First-principles data

- CdI2-type iron(II) bromide (#164): r²SCAN+rVV10 magnetization 0.00 T [lab value: saturation moment per atom = 1.416 μB (in a saturating field, 4.2 K, magnetization above the metamagnetic transition at 3.15 T)]